DFT results

trigonal CdCu₂O₃ (cadmium copper oxide) (space group P3m1); PET-OMat-S (machine-learned potential) (remark: without LO-TO splitting); top optical phonon 473 cm-1
hexagonal Gd-Ni compound GdNi₅ (space group P6/mmm), uniaxial strain ∥ [11-20]: -1.5%; LDA+U; net moment 1.0 μB/atom; vs experimental value: unstrained GdNi5 (P6/mmm): saturation moment per atom 1.033 μB